Compound	Symmetry	Case	Functional	Remark	Highest-frequency Γ mode without LO–TO splitting [1/cm]	experiment
W2N (ditungsten nitride)	P63/mmc, No. 194	-0.8% equibiaxial strain in (0001)	PBEsol	without LO-TO splitting	586	-
SnRb2Cl2Br4	C2/m, No. 12	-	PET-MAD-S 1.6+D3(BJ) (machine-learned potential)	without LO-TO splitting	292	-
InLiCs2F6	P-3m1, No. 164	[11-20]–[0001] shear strain: +1.5%	HSE06	without LO-TO splitting	500	-
Ag4SrSb2	R-3m, No. 166	-	MACE-MPA-0 (machine-learned potential)	without LO-TO splitting	125	-
K3VO4 (potassium orthovanadate)	I-42m, No. 121	-	LDA+U	without LO-TO splitting	833	-
SnPt2AlSr	I-4m2, No. 119	-	PET-MAD-S 1.6 (machine-learned potential)	without LO-TO splitting	251	-
AgAuF6	R-3, No. 148	-	PBEsol	without LO-TO splitting	565	-
SnInY2	Amm2, No. 38	-	PBEsol	without LO-TO splitting	173	-
Ti2HfO	Cmmm, No. 65	-	LDA	without LO-TO splitting	573	-
L12 Rh3V	-	[001] axis strained uniaxially by -2.4%	LDA	without LO-TO splitting	253	-
Sn4NiPd	P4/mmm, No. 123	-	PET-OMat-S (machine-learned potential)	without LO-TO splitting	153	-
CaB2HfO6	R-3c, No. 167	-	HSE06	without LO-TO splitting	1273	-
AuLiSi2	P-6m2, No. 187	-	PET-MAD-S 1.6 (machine-learned potential)	without LO-TO splitting	716	-
SnCuYSe2S	Cc, No. 9	+2.4% equibiaxial strain in (100)	r2SCAN	without LO-TO splitting	269	-
Ru2PdPtO8	Immm	-	PBEsol	without LO-TO splitting	721	-
VWSe2Te2	P3m1, No. 156	-	rVV10	without LO-TO splitting	311	-
Zr2Se	P63/mmc, No. 194	+1.5% biaxial strain in (11-20), no Poisson relaxation	GFN1-xTB (tight binding)	doubtful: it relaxed to a cell whose proportions differ from the given one's by over 8%; without LO-TO splitting	142	-
Al4NbLu	F-43m, No. 216	-	r2SCAN	without LO-TO splitting	500	-
SnZnPbTe3	Imm2, No. 44	-	MACE-MPA-0 (machine-learned potential)	without LO-TO splitting	117	-
ordered Ba0.5Sr0.5Mg2InGa	Amm2, No. 38	-	r2SCAN	without LO-TO splitting	230	-
ZnTiO3 (zinc metatitanate)	Cmc21, No. 36	[010] axis strained uniaxially by +1.5%	r2SCAN	without LO-TO splitting	771	-
NiGe (nickel germanide)	Pmmn, No. 59	-	r2SCAN	without LO-TO splitting	289	-
MoTiN	P4/nmm, No. 129	-	r2SCAN	without LO-TO splitting	619	-
BiIn2LaTe4	P2/m, No. 10	+1.2% equibiaxial strain in (001)	r2SCAN	without LO-TO splitting	130	-
TiN	P-6m2	-	HSE06	without LO-TO splitting	503	-
CuSi	Immm, No. 71	at 2.5 GPa	HSE06	without LO-TO splitting	443	-
GaAl4As4Sb	I-4m2	-	GFN1-xTB (tight binding)	without LO-TO splitting	379	-
F (fluorine)	R-3m, No. 166	at 4 GPa	SevenNet-l3i5+D3(BJ) (machine-learned potential)	without LO-TO splitting	848	-
Fe2LuSi2	I4/mmm, No. 139	-	r2SCAN	without LO-TO splitting	442	-
rock-salt indium nitride	Fm-3m, No. 225	[111] axis strained uniaxially by +0.5%	GFN1-xTB (tight binding)	without LO-TO splitting	256	InN (F-43m): highest zone-centre phonon 457 cm⁻¹ (film, Raman scattering)
ZnSr2Se2F2	P-4m2, No. 115	constrained to the Sr2ZnTe2F2 lattice	r2SCAN	without LO-TO splitting	266	-
antiperovskite PtCr3N	-	-	HSE06	not the ground state; doubtful; without LO-TO splitting	722	-